DFT results

Crystal, Symmetry, Case, Method, Remark, Highest zone-center phonon [cm-1], experiment
chalcopyrite LiInTe2, I-42d, -, PBE, without LO-TO splitting, 305, -
thortveitite-type Mg₂As₂O₇, -, -1.6% strain applied along the [100] axis, PBEsol, without LO-TO splitting, 978, "unstrained Mg2As2O7 (C2/m): highest zone-centre phonon = 1006 cm⁻¹ (powder, highest infrared absorption maximum)"
Ba₂SnNbO₆, P4/mmm, -, PBE, without LO-TO splitting, 604, -
CsS₂O₆, R3̄m, -, r2SCAN+D4, without LO-TO splitting, 778, -
rocksalt NaCl, Fm3̄m, -, r²SCAN, without LO-TO splitting, 179, "NaCl (Fm-3m): highest zone-centre phonon = 164 cm⁻¹ (film, far-infrared transmission)"
Au₃In₂Sb, C2/m, -, PET-OMAD-S (machine-learned potential), without LO-TO splitting, 150, -
rutile-type CaBr₂, -, +2% strain applied along the [110] axis, PBEsol, without LO-TO splitting, 213, -
CuI-V, -, -, optB88-vdW, without LO-TO splitting, 165, "CuI (F-43m): highest zone-centre phonon = 133 cm⁻¹ (single crystal, 80 K, Raman)"
Sr2PNbO6, P4/mmm, -, SevenNet-l3i5 (machine-learned potential), without LO-TO splitting, 607, -
ordered Mg₀.₅Zn₀.₅Sc₂O₄, F4̄3m, -, rigid-ion Morse (force field), without LO-TO splitting, 740, -
Al2NP, P3m1, -, PBE+D3(BJ), without LO-TO splitting, 645, -
Ag₃AuCl₄, P4̄3m, -, PBE, without LO-TO splitting, 197, -
BaSrV2O6, P-6m2, -, PET-OMat-S (machine-learned potential), without LO-TO splitting, 667, -
WTe2, -, sheet, rSCAN, without LO-TO splitting, 246, -
MgS, P6₃mc, -, PBEsol, without LO-TO splitting, 416, MgS (Fm-3m): highest zone-centre phonon = 240 cm⁻¹ (infrared spectroscopy)
TiO₂-II, -, "+1.6% [001] uniaxial strain, lateral dimensions fixed", GFN1-xTB (tight binding), without LO-TO splitting, 694, "unstrained TiO2 (rutile, P42/mnm): highest zone-centre phonon = 826 cm⁻¹ (single crystal, B2g mode)"
ordered Ge₀.₃₇₅Si₀.₆₂₅, Amm2, biaxially strained by +1.5% in the (001) plane, Tersoff (force field), without LO-TO splitting, 494, -
HfO₂, P4₂/nmc, -, PBE, without LO-TO splitting, 659, HfO2 (P21/c): highest zone-centre phonon = 773 cm⁻¹ (Raman scattering)
ordered Sc₀.₅In₀.₅N, P4/mmm, -2% strain applied along the [110] axis, PBEsol, without LO-TO splitting, 500, -
wurtzite BP, -, at 7.5 GPa, r²SCAN, without LO-TO splitting, 849, "BP (zinc blende, F-43m) at ambient pressure: highest zone-centre phonon = 794 cm⁻¹ (300 K, Raman scattering)"
Al₃P₂As, P3m1, biaxially strained by +1.5% in the (101̄0) plane, PBEsol, without LO-TO splitting, 421, -
ZrCuAl₂, P4/nmm, -, PET-OMat-S (machine-learned potential), without LO-TO splitting, 320, -
ordered Ge₀.₇₅Si₀.₂₅, P3̄m1, -, RPBE, without LO-TO splitting, 374, -
CrNbCN, R3m, -, PET-OMat-S (machine-learned potential), without LO-TO splitting, 643, -
B2 IrAl, Pm3̄m, -, LDA, without LO-TO splitting, 296, -
Ge₇C, Pmn2₁, -, LDA, without LO-TO splitting, 570, -
orthorhombic NiSi, Pnma, at 20 GPa, PBEsol, without LO-TO splitting, 459, "NiSi (Pnma): highest zone-centre phonon = 398 cm⁻¹ (film, Raman scattering at room temperature)"
Hf₅SiN₈, F4̄3m, -, PBEsol, without LO-TO splitting, 840, -
antifluorite Mg₂Pb, -, biaxially strained by -0.75% in the (001) plane, PET-OMat-S (machine-learned potential), without LO-TO splitting, 200, -
Cd₂PbGeAs₄, I4̄, -, WC, without LO-TO splitting, 253, -
NiAs-type NiTe, P63/mmc, -, LDA, without LO-TO splitting, 222, -
hexagonal-diamond Ge, P6₃/mmc, biaxially strained by +0.75% in the (0001) plane, r²SCAN, without LO-TO splitting, 297, "unstrained Ge (4-layer polytype, P63/mmc): highest zone-centre phonon = 299 cm⁻¹ (powder, Raman)"